Rb3Bi3USe8 (R-3m) was studied in r2SCAN+rVV10, where its magnetization M equals 0.00 μB/atom. MgIn2IrO6 (R3) was studied in DFT (r2SCAN), where its magnetization M equals 0.00 μB/atom. Yb2RhIrO6 (C2/m) was studied in DFT (r2SCAN), where its magnetization M equals 0.20 μB/atom. Ce3Hf2ZrP6 (C2/m) was studied in DFT (r2SCAN), where its magnetization M equals 0.22 μB/atom. Co2P2O7 (P21/c) was studied in r2SCAN+U, where its magnetization M equals 0.00 μB/atom. Within r2SCAN+U+rVV10, C4H8O8V (Aea2) is found to have a magnetization M of 0.05 μB/atom. Within DFT (r2SCAN), PbPdIrO6 (P-31c) is found to have a magnetization M of 0.00 μB/atom. K3Cu2CoF9 (P4/mmm) was studied in r2SCAN+U, where its magnetization M equals 0.00 μB/atom. Within DFT (r2SCAN), Cu2Mg(PO4)2 (C2) is found to have a magnetization M of 0.00 μB/atom. Tl3BiPu3Se8 (R-3m) was studied in r2SCAN+rVV10, where its magnetization M equals 0.00 μB/atom. Sr2TiIrO6 (C2/m) was studied in DFT (r2SCAN), where its magnetization M equals 0.10 μB/atom. K3Li2HgF9 (P-3m1) was studied in DFT (r2SCAN), where its magnetization M equals 0.00 μB/atom. FeRuIr2 (P4/mmm) was studied in DFT (r2SCAN), where its magnetization M equals 0.00 μB/atom. NaCu(SO4)F (C2/c) was studied in r2SCAN+U, where its magnetization M equals 0.00 μB/atom. FrVTe2 (C2/c) was studied in r2SCAN+rVV10, where its magnetization M equals 0.50 μB/atom. Rb3NiO2 (P42/mnm) was studied in r2SCAN+rVV10, where its magnetization M equals 0.17 μB/atom. Within r2SCAN+rVV10, CsTl2CuCl5 (I4/mcm) is found to have a magnetization M of 0.00 μB/atom. Within DFT (r2SCAN), CuMn4GaSe8 (F-43m) is found to have a magnetization M of 1.14 μB/atom. Within r2SCAN+rVV10, Rb(O2)3F2 (C2/m) is found to have a magnetization M of 0.00 μB/atom. TaVF6 (R-3m) was studied in r2SCAN+U, where its magnetization M equals 0.25 μB/atom. Mn2Co3Al (Cmmm) was studied in DFT (r2SCAN), where its magnetization M equals 1.35 μB/atom. ZnCrTeO6 (P-31c) was studied in DFT (r2SCAN), where its magnetization M equals 0.22 μB/atom. Within r2SCAN+U, Rb4La3CeO8 (R-3m) is found to have a magnetization M of 0.06 μB/atom. Ba2FeO4 (I4/mmm) was studied in r2SCAN+U, where its magnetization M equals 0.57 μB/atom. Within DFT (r2SCAN), NaYbS2 (R-3m) is found to have a magnetization M of 0.00 μB/atom. In the lab, it shows a saturation moment per atom of 0.4 μB (in a saturating field, in the basal plane, high-field magnetization). C6H8Cl2CuN4 (P-1) was studied in r2SCAN+rVV10, where its magnetization M equals 0.05 μB/atom. Rb2Np2Se5 (Cmce) was studied in r2SCAN+rVV10, where its magnetization M equals 0.67 μB/atom. Within DFT (r2SCAN), AcCoGeH (P4/nmm) is found to have a magnetization M of 0.00 μB/atom. SrCuIrO6 (C2) was studied in DFT (r2SCAN), where its magnetization M equals 0.00 μB/atom. Within r2SCAN+rVV10, C4H4CoN2O6V2 (C2/c) is found to have a magnetization M of 0.00 μB/atom. Cs(O2)4 (C2/m) was studied in DFT (r2SCAN), where its magnetization M equals 0.00 μB/atom. VMoCoPt (Pmmm) was studied in DFT (r2SCAN), where its magnetization M equals 0.00 μB/atom.